Compound  Space group  Case  Method  Remark  Result  measured
GeBiSbTe3Se  -  2D form  GGA-PBE  -  ⟨dNN⟩ 2.985 Å; distance between the outermost atomic planes 10.71 Å; lattice parameter a 4.268 Å; average distance from Te to its 3 nearest neighbors 3.020 Å; average distance from Se to its 3 nearest neighbors 2.889 Å  -
diamond cubic silicon  Fd-3m  -  optB88-vdW  -  polycrystalline longitudinal sound velocity 8.715 km s⁻¹; shear sound speed (polycrystalline) 5.278 km s⁻¹; Debye temperature from elastic wave velocities 635.0 K  longitudinal speed of sound = 9.05 km/s, transverse speed of sound = 5420 m/s, or 5.42 km/s (average value), Debye temperature = 645 K (compiled low-temperature limit)
TiNbO4  -  (010) film, about 10 Å thick ({110} on the underlying tetragonal axes), with S for the outermost O  LDA  -  work function φ 5.27 eV  -
lithium zinc thiophosphate (LiZnPS4)  I-4  silicon-for-phosphorus substitution, 1 out of 5  HSE  -  calculated largest spacing between adjacent energy levels near the Fermi level 3.699 eV; calculated electronic gap between occupied and empty levels 0.179 eV; total magnetic moment per cell 1 μB; largest local spin magnetic moment μ_spin 0.127 μB  undoped LiZnPS4 (I-4): band gap = 3.38 eV (powder, optical gap)
(001)-oriented orthorhombic TiNiSi surface  Pnma  7.0 Å thick  GGA-PBEsol  -  calculated band-gap energy 0.00 eV  -
InGaSe2  R3m  -  r²SCAN+D4  -  me* 0.11 m₀  -
In2GaN3  P3m1  neutral nitrogen vacancy (site 5 of 6), 36-atom supercell, referenced to the pure elements  PBE+D3(BJ)  doubtful: it includes the strain energy of another functional's geometry  formation energy 1.28 eV  -
GeSi5C6  P3m1  neutral copper interstitial defect, 48-atom supercell, referenced to the pure elements  GGA-PBE  doubtful  formation energy 5.75 eV  -
yttrium oxyiodide (YOI)  P4/nmm  2D form, 2 monolayers  PBE+D3(BJ)  -  energy of cleavage 0.30 J m⁻²  -
Mo3SSe3Te2  Cm  -  PBE+D3(BJ)  doubtful  me* 0.61 m₀  -
(001)-oriented FeSi-type osmium monosilicide surface  P2_13  4.8 Å thick  GGA-PBE  -  surface energy σ 2.42 J m⁻²  -
(110)-oriented Ti2HfCN2 surface  I4/mmm  6.6 Å thick  MACE-MPA-0 (machine-learned potential)  -  surface energy σ 1.63 J m⁻²  -